Simulation summary

RaTi₂O₅ (1 1 1̄) (C2, No. 5) by r2SCAN (remark: perhaps lowered by a distortion) → surface energy 0.92 J/m²
defect chalcopyrite HgAl₂Te₄ by DD-RSH-CAM with spin-orbit coupling → computed band gap 1.91 eV
Gd₃CuO₆ (P1̄, No. 2), temperature: 300 by Boltzmann equation in r2SCAN+U → mean width of the phonons, as a share of their frequency, in r2SCAN+U at 300 K 2.7 %, share of the lattice thermal conductivity that is tunnelling between modes at 300 K by the Boltzmann equation in r2SCAN+U 13.45 %
Al2BiSb (P-4m2), temperature: 300, mass of: Bi, mass: 74.9 by Boltzmann equation in r2SCAN+rVV10, with Bi's mass set to 74.9 → share of the lattice thermal conductivity that is tunnelling between modes at 300 K by the Boltzmann equation in r2SCAN, with one element's mass changed 0.00 %, share of the heat-carrying phonons' scattering that is by four-phonon collisions at 300 K by the Boltzmann equation in r2SCAN, with one element's mass changed 20.0 %, free path beyond which half of the heat is carried at 300 K by the Boltzmann equation in r2SCAN, with one element's mass changed 419.9 nm, lattice thermal conductivity along a at 300 K by the Boltzmann equation in r2SCAN, with one element's mass changed 37.80 W/(m K), lattice thermal conductivity along b at 300 K by the Boltzmann equation in r2SCAN, with one element's mass changed 37.80 W/(m K), lattice thermal conductivity along c at 300 K by the Boltzmann equation in r2SCAN, with one element's mass changed 33.40 W/(m K)
Cu8SiS6 (Pmn21), (010) surface by r2SCAN → ionization energy 5.36 eV
Ca3Ga2N4 (C2/c) by HSE06 → computed least direct gap 3.18 eV, computed band gap with spin-orbit coupling 3.18 eV, density 4.27 g/cm³, energy above competing phases -38 meV/atom; vs experiment: density = 4.211 g/cm³ (α, monoclinic, X-ray density)
Pr₃Ni₄Ga₂ (C2/m, No. 12) by r2SCAN → formation energy -0.47 eV per atom
Sr₂TeBr₂ (R3̄m, No. 166) by HSE06 → computed least direct gap 4.03 eV
In₂Sn₃Sb₂ (Pnnm, No. 58) by r2SCAN+rVV10, with independent particles → film's extinction coefficient k at 193 nm 1.96, film's refractive index n at 193 nm 0.49, thickness for an optical density of 3 at 193 nm 60 nm
Ti₈CN₂ (C2/m, No. 12) by r2SCAN → density 4.68 g/cm³, energy above competing phases 86 meV/atom, cohesive energy 5.89 eV/atom, states at Fermi level 0.40 per eV per atom
Ca₂Ga₂SeS₄ (P3̄m1, No. 164) by rev-vdW-DF2 → magnetic moment 0.00 μB per atom
Sc₅Se₇ (C2/m, No. 12) by r2SCAN → phonon-limited resistivity at 300 K along the best direction 46.35 μΩ cm
Pd₂Se₃ (Pbcn, No. 60) by r2SCAN+rVV10 → plasma frequency along a 3.31 eV, plasma frequency along b 3.01 eV, plasma frequency along c 3.44 eV, highest plasma frequency of any direction 3.44 eV
BaAlGeF (P4/nmm, No. 129) by r2SCAN → density 4.81 g/cm³, energy above competing phases -24 meV/atom, cohesive energy 4.50 eV/atom, states at Fermi level 0.12 per eV per atom
Li₂Ti₄O₉ (C2/m, No. 12) by r2SCANh → magnetic moment 0.00 μB per atom
CuIn₃P₂Te₂ (P4̄m2, No. 115) by r2SCAN → formation energy -0.36 eV per atom
LiYB (Cmcm, No. 63) by r2SCAN → bulk modulus 33 GPa
SiSe2 (P21/c) by HSE06+D3 → volume 25.5 Å³ per atom; vs experiment: SiSe2 (Ibam): volume = 28.28 Å³/atom (diffraction)
gittinsite (CaZrSi₂O₇) by r2SCAN → electronic permittivity 3.18
GeSiSe3 (C2/m) by r2SCAN+D4 → magnetic moment 0.00 μB per atom
Cu2NiSiO5 (C2/c) by r2SCAN+U → density 5.15 g/cm³, energy above competing phases 208 meV/atom
CaSc2O4 (Fd-3m) by r2SCAN → density 3.46 g/cm³, energy above competing phases 25 meV/atom, cohesive energy 6.74 eV/atom; vs experiment: CaSc2O4 (Pnma): density = 3.89 g/cm³
BaLaSmCuO5 (Cmmm) by r2SCAN+U → volume 14.7 Å³ per atom
copper magnesium tin sulfide (Cu₂MgSnS₄) (P4̄2m, No. 111) by HSE06 → computed band gap 1.17 eV; vs experiment: Cu2MgSnS4 (I-42m): band gap = 1.6 eV
BiCu₃Se₄ (R3m, No. 160) by HSE06 → formation energy -0.23 eV per atom
AgTe₂ (Pa3̄, No. 205) by r2SCAN → shear modulus 16 GPa, Young's modulus 43 GPa
Y₄SbSe₃ (I4/mmm, No. 139) by PBEsol → bulk modulus 80 GPa
InGa₄Sb₅ (Imm2, No. 44) by r2SCAN+rVV10 → computed band gap 0.32 eV
V₆Mo (R3̄, No. 148) by r2SCAN → formation energy -0.04 eV per atom
Ba3Ga3N5 (C2/c) by r2SCAN → formation energy -0.70 eV per atom
Mg₄ZnSe₅ (R3m, No. 160) by evGW0 → computed band gap 3.83 eV
thiogallate-type cadmium aluminum selenide by r2SCAN+rVV10 → formation energy -0.95 eV per atom